According to r²SCAN, the Nb3W (111) surface (P4/mmm) has a surface energy of 2.61 J/m².

At the HSE06 level, double perovskite La2MgHfO6 shows a calculated band gap of 6.18 eV.

At the r²SCAN+rVV10 level, Y4BiPdTe3 (R3m) shows a shear modulus of 23 GPa and a Young's modulus of 63 GPa.

According to HSE06, Mg2VP3N8 (R3) has a calculated band gap of 3.11 eV.

According to Boltzmann equation in r²SCAN, LiZrPdIn (F-43m) (temperature: 300) has a mean lattice thermal conductivity at 300 K by the Boltzmann equation in r2SCAN of 9.94 W/(m K), a lattice thermal conductivity in its worst direction at 300 K by the Boltzmann equation in r2SCAN of 9.94 W/(m K), a ratio of the best direction's lattice thermal conductivity to the worst's at 300 K by the Boltzmann equation in r2SCAN of 1.00, a mean width of the phonons, as a share of their frequency, at 300 K by the Boltzmann equation in r2SCAN of 0.43 % and a share of the lattice thermal conductivity that is tunnelling between modes at 300 K by the Boltzmann equation in r2SCAN of 2.02 %.

At the an optimally tuned hybrid level, LiBeP (R3m) shows a calculated band gap of 2.05 eV.

At the r²SCAN level, Na9TlCaPdSc4O14 (P-1) shows a density of 4.18 g/cm³, an energy above competing phases of 40 meV/atom and a cohesive energy of 4.81 eV/atom.

At the Boltzmann equation in r²SCAN level, ZnGa2GeN4 (P-42m) (temperature: 300, grain: 20) shows a mean lattice thermal conductivity at 300 K by the Boltzmann equation in r2SCAN of 90.01 W/(m K), a lattice thermal conductivity in its worst direction at 300 K by the Boltzmann equation in r2SCAN of 88.67 W/(m K), a ratio of the best direction's lattice thermal conductivity to the worst's at 300 K by the Boltzmann equation in r2SCAN of 1.05, a mean width of the phonons, as a share of their frequency, at 300 K by the Boltzmann equation in r2SCAN of 0.26 %, a share of the lattice thermal conductivity that is tunnelling between modes at 300 K by the Boltzmann equation in r2SCAN of 0.14 % and a mean lattice thermal conductivity in r2SCAN at 300 K in grains of 20 nm of 12.5 W/(m K).

At the r²SCAN level, Co4RuBe20Al4Si (R3m) shows a volume of 8.8 Å³ per atom.

At the r²SCAN+rVV10 level, GaAlN2 (Pna21) shows a volume of 10.8 Å³ per atom.

Experimentally, NbN (P63/mmc) has a volume of 10.55 Å³/atom (diffraction). At the r²SCAN level, anti-NiAs-type niobium nitride shows a volume of 10.7 Å³ per atom.

Experiment gives OsP2 (Pnnm) a formation enthalpy of -31.5 kcal/mol, or -0.455 eV/atom (298 K). At the rev-vdW-DF2 level, osmium diphosphide (Cmce) shows an energy of formation of -0.17 eV per atom.

At the r²SCAN level, ScHf4Ir3Pt2Sn2Bi2Te (Cm) shows a bulk modulus of 144 GPa.

At the r²SCAN level, TlGa3Al4I16 (P1) shows an energy of formation of -0.69 eV per atom.

At the DD-RSH-CAM with spin-orbit coupling level, cotunnite hafnium oxide (Pnma) shows a calculated excess of the least direct gap over the band gap by DD-RSH-CAM of 0.00 eV.

According to r²SCAN, ScZr3Be2B6 (P6/mmm) (spin-orbit: if heavy) has a phonon-limited resistivity at 300 K along the best direction in r2SCAN, with any correction for spin-orbit coupling of 12.98 μΩ cm, a ratio of the highest to the lowest resistivity by direction in r2SCAN, with any correction for spin-orbit coupling of 1.37, a phonon-limited resistivity at 77 K by Ziman's formula in r2SCAN, with any correction for spin-orbit coupling of 0.78 μΩ cm, a rise of the phonon-limited resistivity with temperature at 300 K of 0.510 % per K, a Drude lifetime of the electrons at 300 K in r2SCAN, with any correction for spin-orbit coupling of 15.7 fs and a plasma energy in r2SCAN, with any correction for spin-orbit coupling of 4.68 eV.